## TaNbAsP (Cm), under +1.5% shear between [100] and [010]
DFT (r2SCAN) results
energy relative to the unstrained cell: 1.225 meV/atom
shear stress: 1.567 GPa

## MgPt2 (Fd-3m)
DFT (r2SCAN) results
remark: doubtful
bulk modulus: 174 GPa

## Ti3Sn (Pm-3m), (001)-plane biaxial strain: +1.6%
hybrid DFT (HSE06) results
volume: 18.0 Å³/atom

## V6C3O (R3)
RPA@r2SCAN results
formation energy: -0.77 eV/atom

## Mo5Cr3 (Cmmm)
DFT (PBEsol) results
density of states within about 0.2 eV of the Fermi level: 0.699 states/eV per atom

## Sr2TeBr2 (R-3m)
MACE-MPA-0+D3(BJ) (machine-learned potential) results
lowest optical phonon at the zone centre (negative if imaginary): 54.05 cm⁻¹

## Co5WSi4 (P4/mmm)
PET-OMat-S (machine-learned potential) results
formation energy: -0.36 eV/atom

## ZnNi5 (P-62m), same cell size and shape as MgNi5
DFT (PBEsol) results
net magnetic moment: 0.33 μB/atom

## Sc3Co2Ga (P4/mmm), antiferromagnetic order between adjacent (100) planes
BEEF-vdW results
density of states within about 0.4 eV of the Fermi level: 0.628 states/eV per atom
largest spin moment on one atom: 0.461 μB
energy relative to the ferromagnetic start: 30.63 meV per Co atom

## Cs2KTiF6 (Fm-3m), -1.5% biaxial strain in the (111) plane
DFT (r2SCAN) results
spin polarisation near the Fermi level: 100 %
largest spin moment on one atom: 0.902 μB
mean in-plane stress, positive in tension: -0.820 GPa

## SnB2VO6 (R-3), uniaxial strain ∥ [0001]: -1.6%
hybrid DFT (HSE06) results
lattice constant a: 4.883 Å
lattice constant c: 15.75 Å
density: 4.399 g/cm³
mean distance to the nearest neighbour: 1.543 Å
shortest distance from V to its first shell of neighbours: 1.922 Å
longest distance from V to its first shell of neighbours: 1.922 Å

## Mg2Zn5S7 (R3m)
PET-OMAD-S (machine-learned potential) results
formation energy: -0.99 eV/atom

## MgAl2GeO6 (P-3m1), (0001)-plane biaxial strain: -2.4%
QSGW results
computed band gap: 4.68 eV

## CoGe2 (I4/mcm)
PET-OMat-S (machine-learned potential) results
bulk modulus: 126 GPa

## MgZnSSe (R3m), (10-10)-plane biaxial strain: -2%
DFT (PBEsol) results
energy relative to the unstrained cell: 5.604 meV/atom
mean in-plane stress, positive in tension: -1.947 GPa

## TiAsO4F (C2/m), same cell size and shape as HfAsO4F
DFT (r2SCAN) results
hole mass (harmonic mean over directions): 2.667 m_e

## Co2Cu4Al (C2/m)
GAM results
net magnetic moment: 0.40 μB/atom

## C8H7ClO2Ru (P-1), (001)-plane biaxial strain: +3%
rVV10 results
volume: 11.9 Å³/atom

## urea (CH4N2O) (P-421m), under 6 GPa
DFT-LDA results
computed smallest direct gap: 5.026 eV
observed: CH4N2O (P-421m) at ambient pressure: optical gap 6.18 eV (optical data)

## C4Cl3CoO4Sn (R3)
PBEsol+DMFT results
largest lasting moment of a d shell in the paramagnet: 0.011 μB
largest instantaneous moment of a d shell: 1.278 μB

## V2Sn3Se10 (P-3m1), at 4 GPa
HLE17 results
computed band gap: 0.00 eV

## NaCu2VS4 (P-42m), same cell size and shape as NaCu2VSe4
SCAN results
computed band gap: 1.08 eV

## Hf4Ru5Zn (P4/mmm)
DFT (PBEsol) results
elastic constant C33: 391.2 GPa
elastic constant C44: 84.08 GPa
Poisson's ratio (Hill average): 0.294
longitudinal speed of sound in a polycrystal: 5.087 km/s
transverse speed of sound in a polycrystal: 2.748 km/s
elastic Debye temperature: 363.5 K

## KTaO3 (Cmmm)
DFT (r2SCAN) results
remark: doubtful
hole mass (harmonic mean over directions): 2.136 m_e

## Ge2H6O2S (Cmcm), uniaxial strain ∥ [010]: -0.75%
HSE06+D3 results
mean electron effective mass: 0.77 m_e

## Bi2TeO6 (Cmce), (100)-plane biaxial strain: -2%
GAM results
volume: 13.7 Å³/atom

## Pb3CdS4 (Imma)
DFT (r2SCAN) results
volume: 25.3 Å³/atom

## ScRh4In3 (Pmmm), uniaxial strain ∥ [010]: -1.5%
MS-B86bl results
density of states within about 0.2 eV of the Fermi level: 0.280 states/eV per atom

## Y4Au2ZnGa (R-3m)
DFT (PBEsol) results
volume: 22.4 Å³/atom

## Hf2SnS2Se4 (P3m1), at 1 GPa
GLLB-SC results
hole mass (harmonic mean over directions): 0.312 m_e

## Li2CdSiS2Se2 (C2)
DFT (PBEsol) results
volume: 21.7 Å³/atom

## Ru3Ga2B2 (Cmmm), +3.6% uniaxial strain along [001]
r2SCAN+SOC results
density of states within about 0.2 eV of the Fermi level: 0.510 states/eV per atom